First-principles data

Crystal & Space group & Method & Volume [A^3/atom] & lab value \\
\hline
Na$_3$BN$_2$ & No. 14 & r2SCAN+rVV10 & 13.4 & volume 13.87 Å³/atom (diffraction) \\
Ta$_8$LuLa$_7$O$_8$N$_{16}$ & No. 8 & HSE06 & 13.0 & - \\
CrOCl & Pmmn & r2SCAN+U+rVV10 & 15.8 & - \\
GeSiSe$_3$ & No. 12 & rev-vdW-DF2 & 25.0 & - \\
AuGdTe$_2$ & No. 156 & r2SCAN+rVV10 & 30.6 & - \\
MoCa$_3$O$_6$ & No. 14 & r2SCAN & 12.8 & - \\
Tb2Ti2O5S2 & I4/mmm & r2SCAN & 14.9 & volume 14.89 Å³/atom (diffraction) \\
AgPt$_4$ & No. 87 & r2SCAN & 15.6 & - \\